With r2SCAN, we obtain for marcasite-type osmium diantimonide (+2% strain applied along the [100] axis) a cell volume per atom of 21.9 Å³/atom. Experiment gives unstrained OsSb2 (Pnnm) a volume of 21.26 Å³/atom (diffraction).
With PBE+D3(BJ), we obtain for Mo3ReS5Se3 (Pm) (+1.5% biaxial strain in the (001) plane) a length of lattice vector a of 5.575 Å, a lattice constant b of 3.211 Å, a unit-cell parameter c of 12.25 Å, a ρ_calc of 6.598 g/cm3, an avg. NN distance rNN of 2.436 Å and a minimum first-shell distance around Se of 2.519 Å.
Calculations on YZn₅ (P6/mmm, No. 191) with PBE yield a cell volume per atom of 17.2 Å³/atom. In experiments on YZn5 (P6/mmm), the volume is 17.00 Å³/atom (diffraction).
With vdW-DF, we obtain for Li₆AsPO₈ (P23, No. 195) a harmonic average of the effective mass of holes over crystal directions of 2.148 m_e.
With LDA, we obtain for BN (Fmm2) (-1.5% biaxial strain in the (010) plane) a strain energy per atom of 14.19 meV/atom and a mean in-plane stress (negative in compression) of -17.77 GPa.
Calculations on YInGa₂O₆ (R3, No. 146) (+3% isotropic strain within the (101̄0) plane) with PBE yield a unit-cell parameter c of 14.67 Å, a ρ_calc of 5.869 g/cm3, an avg. NN distance rNN of 2.057 Å, a minimum first-shell distance around Ga of 1.984 Å, a distance from gallium to the furthest atom in its first coordination sphere of 2.245 Å and an ε⊥ (normal to the (101̄0) plane) of -2.527 %.
With MACE-MPA-0 (machine-learned potential), we obtain for CaMg₅SnGeO₂ (Amm2, No. 38) a softest optical mode frequency at q = 0 (negative if unstable) of 71.55 cm⁻¹.
Calculations on Ba₂TiSnO₆ (Amm2, No. 38) (-2% strain applied along the [001] axis) with rigid-ion Morse (force field) (remark: doubtful) yield a strain energy per atom of 4.143 meV/atom and a σ (uniaxial, tension positive) of -4.999 GPa.
Calculations on L12 Pt₃In (Pm3̄m, No. 221) with CHGNet 0.3.0 (machine-learned potential) yield a cell volume per atom of 16.6 Å³/atom. Experimentally, it has a volume of 15.86 Å³/atom (diffraction).
With PW91, we obtain for CdHgTe₂ (P3m1, No. 156) a calculated E_gap of 0.00 eV.
With optB88-vdW, we obtain for Ti₄CN₃ (C2/m, No. 12) (remark: doubtful: it includes the strain energy of another functional's geometry) a formation energy from the elements of -1.72 eV atom⁻¹.
Calculations on Nb4VSe8 (P63/mmc) (at 8 GPa) with r2SCAN yield a volume change of -8.413 %.